First-principles data

At the PBE level, AlCuO2 (I-42d, No. 122) (+0.8% biaxial strain parallel to (001)) shows a calculated band gap of 0.00 eV.
According to PBE, AlGaO3 (R3c, No. 161) (-0.8% biaxial strain parallel to (0001)) has a calculated smallest direct gap of 3.808 eV. Experiment gives AlGaO3 (alloy, R-3c) a band gap of 6.45 eV (film, XPS energy-loss onset).
At the LDA level, ZnSr2N2 (I4/mmm, No. 139) (-2% biaxial strain parallel to (100)) shows a calculated smallest direct gap of 0.731 eV.
At the PBEsol level, NaCuHgTe2 (P-4m2) shows a volume of 27.8 Å³/atom.